Simulation summary

monoclinic niobium(IV) telluride (No. 8) by rVV10 -> calculated electronic band gap 0.00 eV; vs measured: NbTe2 (phase not stated): band gap 0 eV (metallic, no gap)
(11-20)-oriented rhombohedral NbZr3C2N2 surface (No. 166), 4.8 Å thick layer by BEEF-vdW -> calculated electronic band gap 0.00 eV
triclinic KGeTe3 (No. 2) by DFT (LDA) -> calculated electronic band gap 0.70 eV
(11-20)-oriented trigonal AlAu6La2 surface (No. 164), 9.4 Å thick layer by HSE12 -> calculated electronic band gap 0.00 eV
Ca2AgAuAs2 (P-6m2), (11-20) surface, 6.6 Å film by HSE12s -> calculated electronic band gap 0.60 eV
(0 1 0)-oriented orthorhombic AlGa2Ru3 surface (No. 65), 6.3 Å thick layer by BLYP -> calculated electronic band gap 0.00 eV
Hf4NiPd7Sn4 (P-43m) by DFT-HSE06 -> calculated electronic band gap 0.00 eV
(0 1 0)-oriented orthorhombic SnAu5Y6 surface (No. 65), 22.8 Å thick layer by DFT-HSE06 -> calculated electronic band gap 0.00 eV
(1 1 0)-oriented cubic InZnScMg surface (No. 216), 21.6 Å thick layer by HISS -> calculated electronic band gap 0.00 eV
InAl2P2As (I-4m2), (100) surface, 4.0 Å film by DFT-HSE06 -> calculated electronic band gap 2.70 eV
SnSe (P21/m), sheet, 2 layers by r2SCAN+rVV10 (remark: doubtful: the cells may differ in a second way, such as a distortion that only some of them made, so their differences needn't come from the stated change) -> calculated electronic band gap 1.16 eV; vs measured: SnSe (alpha phase, Pnma): band gap 1.4 eV (few layers, film, 6 layers, 4.2 K, scanning tunneling spectroscopy)
(1 1 0)-oriented tetragonal GaCoTi2 surface (No. 123), 9.8 Å thick layer by DFT-PBEsol -> calculated electronic band gap 0.00 eV